Simulation summary

tetragonal manganese selenide (space group No. 119), in the MnS lattice / PBEsol / largest local spin magnetic moment μ_spin 3.576 μ_B
CaCo6Sb3As (space group P-6m2) / PBE / largest local spin magnetic moment μ_spin 0.340 μ_B
rhombohedral TiV2Co9 (space group No. 160) / PBE / largest local spin magnetic moment μ_spin 0.000 μ_B
orthorhombic Gd3PbVO8 (space group No. 63) / PBE+U / largest local spin magnetic moment μ_spin 6.840 μ_B
rock-salt nickel oxide / r²SCAN (remark: not the ground state) / largest local spin magnetic moment μ_spin 1.695 μ_B [experiment: ordered moment = 2.2 μB (for Ni, 300 K, magnetic X-ray scattering)]
MnBi2Te4, sheet, +0.8% biaxial strain in its plane / HSE06 / largest local spin magnetic moment μ_spin 4.437 μ_B
hexagonal Gd3Co11Si4 (space group No. 191) / PBE+U / largest local spin magnetic moment μ_spin 7.030 μ_B
monoclinic silver chromite (space group No. 12), ε_biax = -3% in the (100) plane / optB88-vdW / largest local spin magnetic moment μ_spin 2.553 μ_B
orthorhombic SrY2CoO5 (space group No. 71), FM state / r²SCAN / largest local spin magnetic moment μ_spin 1.793 μ_B
BaMn6Ni2Al3 (space group P6/mmm) / PBE / largest local spin magnetic moment μ_spin 3.500 μ_B
chromium(III) chloride, freestanding sheet / HSE06 / largest local spin magnetic moment μ_spin 2.750 μ_B
orthorhombic Mn2FeNi3 (space group No. 47) / PBEsol / largest local spin magnetic moment μ_spin 2.331 μ_B